Compound; Symmetry; Case; Method; Remark; Result; expt.
ZrAs; F-43m; -; WC; -; incompressibility 81 GPa; -
ordered CdS0.5Se0.25Te0.25; P3m1; P3m1 order with 30% unlike pairs; PBE+D3(BJ); doubtful: it includes the strain energy of another functional's geometry; relative energy taking the P3m1 atomic ordering with 40% unlike-species pairs as zero -1.117 meV/atom; -
Cd4Zn3S7; Imm2; -; PET-OMAD-S+D3(BJ) (machine-learned potential); -; incompressibility 70 GPa; -
2H-CdI2; P-3m1; -; HSE06 hybrid DFT; -; calculated direct gap E_g,dir 3.297 eV; CdI2 (P63mc): smallest direct gap = 3.8 eV (at an unstated temperature, by optical reflectivity, on a single crystal)
TiCoPtAl; P4mm; -; MACE-MPA-0 (machine-learned potential); without LO-TO splitting; highest-frequency Γ mode without LO–TO splitting 344 cm^-1; -
Fe; I4/mmm; -; r2SCAN meta-GGA; -; V/N 11 Å^3/atom; Fe (Im-3m): volume = 11.76 Å³/atom (298 K, diffraction)
HgCd4S4Se; I-4m2; -; r2SCAN meta-GGA; -; calculated direct gap E_g,dir 1.140 eV; -
HfVN2; P4/mmm; no spin; LAK; -; V/N 11 Å^3/atom; -
ZrPtS4; P2/m; -; LDA (VWN); -; calculated direct gap E_g,dir 0.715 eV; -
ordered Cd0.25Zn0.75Se; P-43m; -; GGA-PBEsol; -; V/N 24 Å^3/atom; -
ordered BaZr0.5Ti0.5O3; Fm-3m; -; PBE0; -; calculated direct gap E_g,dir 4.562 eV; -
MgCu4Sn; F-43m; -1% uniaxial strain along [110]; PET-OMat-S (machine-learned potential); -; "energy relative to the unstrained structure 0.645 meV/atom; σ (uniaxial, tension positive) -1.427 GPa"; -
ScBiFe2O6; R3; spins ferromagnetic; vdW-DF-cx; -; calculated VBM–CBM gap 0.0 eV; -
WS2; P6_3/mmc; +1.2% biaxial strain in the (0001) plane; GFN1-xTB (tight binding); -; "energy relative to the unstrained structure 3.564 meV/atom; average of the two in-plane principal stresses (tension taken as positive) 2.731 GPa"; -
4H-SiC; -; -3.6% biaxial strain in the (0001) plane, other dimensions held; HSE06@PBE; -; calculated direct gap E_g,dir 4.288 eV; unstrained SiC (cubic, F-43m): smallest direct gap = 6.0 eV (300 K)
ordered W0.25Mo0.75S2; Imm2; +2% biaxial strain in the (010) plane; vdW-DF-C09; -; m_e* 0.63 mₑ; -
NiSO4; Cmcm; -; PBE+U; -; "a-axis length 5.200 Å; unit-cell edge length b 7.956 Å; unit cell dimension c 6.448 Å"; a = 5.155, b = 7.842, c = 6.338 Å (diffraction, on the paper's own axes)
Ni8CO; P4/mmm; -; PET-OMat-S (machine-learned potential); -; V/N 11 Å^3/atom; -
SnSi5C6; C2; at 5 GPa; HSE06@PBE; -; calculated VBM–CBM gap 2.3 eV; -
FeMn2SnO6; R3; -; r2SCAN+rVV10; not the ground state; "N(E) within ~0.2 eV of E_F 0.648 states/eV per atom; spin polarization P close to the Fermi level -30.28 %; largest on-site spin moment 4.491 Bohr magnetons"; -
MgCd2SeTe2; Cm; -; GGA-PBEsol; -; "smallest first-neighbour distance of magnesium 2.563 Å; maximum distance from Mg to its first-shell neighbors 2.793 Å"; -
HfV3Si8; Amm2; -; PET-OMAD-S (machine-learned potential); -; V/N 14 Å^3/atom; -
CsCl-type ThBi; -; -; PET-OMat-S (machine-learned potential); -; E_f -0.5 eV/atom; -
ZnI2O6; P2_1; -1.5% biaxial strain in the (001) plane; AM05; doubtful: it relaxed to a cell whose proportions differ from the given one's by over 8%; calculated VBM–CBM gap 2.0 eV; unstrained ZnI2O6 (P21): optical gap = 3.9 eV (at room temperature, by optical absorption)
CeCo2Ga2; I4/mmm; -; PET-OMat-S (machine-learned potential); -; incompressibility 100 GPa; -
SrTi2Si2; P-3m1; -; r2SCAN meta-GGA; -; net spin moment 0.4 μB per atom; -
α-quartz GeO2; -; -1.2% biaxial strain in the (0001) plane; mBJ; -; calculated VBM–CBM gap 5.8 eV; unstrained GeO2 (hexagonal, quartz type, P3121): band gap = 6.6 eV
ordered Ba0.5Ca0.5SnO3; Fm-3m; -; GGA-PBEsol; -; "modulus of rigidity (Hill average) 94.18 GPa; polycrystalline Young's modulus (Hill) 235.1 GPa; elastic stiffness constant C11 298.4 GPa; elastic stiffness constant C12 84.06 GPa; elastic stiffness constant C44 86.39 GPa"; -
diamond-cubic Ge; -; -; WC; -; V/N 24 Å^3/atom; volume = 22.63 Å³/atom (298 K, diffraction)
ordered InSe0.75S0.25; P3m1; -0.5% uniaxial strain along [1-100]; HSE06@PBE; -; calculated VBM–CBM gap 1.1 eV; -
O3-KCrS2; -; -; GGA-PBEsol; -; incompressibility 62 GPa; -
ordered AlSb0.25P0.75; P-43m; -1% uniaxial strain along [001]; AM05; -; lowest q = 0 optical phonon frequency ν_opt (minus sign if imaginary) 96.73 cm^-1; -